Computed values

Task: estimate the HSE06 result for Ag2Cu [#129].
Answer: calculated E_gap 0.00 eV

Q: What does PBEsol give for YGaAl3N5 [#44] (remark: without LO-TO splitting)?
A: The highest Γ-point phonon frequency is 770 cm^-1.

Task: estimate the BEEF-vdW result for stannite Cu2HgGeTe4 (keeping the Cu2HgSnTe4 lattice).
Answer: calculated E_gap 0.00 eV

Task: estimate the PET-MAD-S 1.6+D3(BJ) (machine-learned potential) result for Cs2H2FI3 [#42] (remark: without LO-TO splitting).
Answer: highest Γ-point phonon frequency 3296 cm^-1

Q: What does GW (G0W0@PBEsol) give for AgHS [#39] ((100) biaxial strain, ε∥ = +1.5%, ε⊥ = 0)?
A: The calculated E_gap is 3.18 eV.

Q: What does rVV10 give for WMo2O8 [#164] (biaxial ε∥ = +3%, (0001) plane)?
A: The cell volume per atom is 15.2 Å³ per atom.

Task: estimate the GFN1-xTB (tight binding) result for In5As2P3 [R3m].
Answer: second-order elastic constant C44 14.95 GPa, Poisson's ratio νH in the Hill approximation 0.364, empirical-model Hv 2.753 GPa, longitudinal sound velocity vl (polycrystalline) 4.132 km/s, transverse wave speed cT in a polycrystalline solid 1.909 km/s and θD from the mean sound velocity 213.1 K

Task: estimate the PBEsol result for ZrTi2Ag [P4/mmm].
Answer: directionally averaged resistivity–mean free path product 15.37 10⁻¹⁶ Ω m², resistivity–mean free path product in the basal plane 13.87 10⁻¹⁶ Ω m², c-axis resistivity scaling figure of merit (ρ0λ) 19.61 10⁻¹⁶ Ω m², Poisson's ratio νH in the Hill approximation 0.322, longitudinal sound velocity vl (polycrystalline) 5.105 km/s and transverse wave speed cT in a polycrystalline solid 2.617 km/s

Q: What does TASK give for ordered Ge0.5Si0.5O2 [#65]?
A: The calculated E_gap is 5.12 eV.

Task: estimate the r2SCAN+D3(BJ) result for Li2LaYSe4 [#10] (remark: doubtful).
Answer: average electron effective mass 0.49 m0

As measured, unstrained VPt2 (Immm) has a volume of 14.39 Å³/atom (diffraction).
Task: estimate the PBEsol result for MoPt2-type VPt2 (biaxial ε∥ = -1.5%, (010) plane).
Answer: cell volume per atom 14.0 Å³ per atom

Task: estimate the r2SCAN result for Y3Co2Ga [P4/mmm] (-1.5% biaxial strain in the (001) plane).
Answer: lowest optical phonon frequency at Γ (imaginary shown as negative) 79.34 cm^-1

Q: What does SevenNet-0 (machine-learned potential) give for beta-molybdenum digermanide [#139] (+1.6% strain along the [001] axis, no transverse cell relaxation) (remark: without LO-TO splitting)?
A: The highest Γ-point phonon frequency is 205 cm^-1.

Q: What does HSE06 give for BaZnTe2O7 [#40] (biaxial ε∥ = -2%, (001) plane) (remark: without LO-TO splitting)?
A: The highest Γ-point phonon frequency is 830 cm^-1.

Q: What does r2SCAN give for HfZr3V4Sn4 [Amm2]?
A: The cell volume per atom is 19.5 Å³ per atom.

When Ag2ZnGeS4 (tetragonal, I-42m) is measured, the band gap is 2.5 eV.
Task: estimate the HISS result for Ag2ZnGeS4 [Pc].
Answer: calculated E_gap 2.95 eV

Task: estimate the r2SCAN result for Y3CuSnS7 [P63] (+2% biaxial strain in the (0001) plane).
Answer: cell volume per atom 21.7 Å³ per atom

Task: estimate the r2SCAN result for Ag2P2O7 [C2/m] (remark: doubtful: two programs disagree under PBEsol).
Answer: lowest optical phonon frequency at Γ (imaginary shown as negative) 59.07 cm^-1

As measured, ScVO4 (I41/amd) has an optical gap of 3.49 eV (77 K, lowest band of the luminescence excitation spectrum).
Q: What does TASK give for scandium vanadate [#13]?
A: The calculated lowest direct bandgap is 2.681 eV.

Q: What does LDA give for ZrSi2C3 [#25] (remark: doubtful: the gap is so narrow that the bands may be crossed or inverted)?
A: The calculated E_gap is 0.03 eV.

Q: What does DSH give for InAlPAs [#156] (-3% uniaxial deformation along [1-100])?
A: The calculated E_gap is 1.95 eV.

Task: estimate the PET-OMat-S (machine-learned potential) result for delta′-niobium nitride [#194] ((11-20) biaxial strain, ε∥ = +1%, ε⊥ = 0) (remark: without LO-TO splitting).
Answer: highest Γ-point phonon frequency 622 cm^-1

Task: estimate the PBEsol result for CsDyS2 [P63/mmc].
Answer: D(E) averaged from about 0.2 eV below to about 0.2 eV above EF 1.490 states/eV per atom, spin polarisation in the vicinity of the Fermi level -100 % and maximum site-projected spin moment 4.820 Bohr magnetons

Q: What does HSE06 give for calcite-type strontium carbonate?
A: The calculated E_gap is 6.51 eV.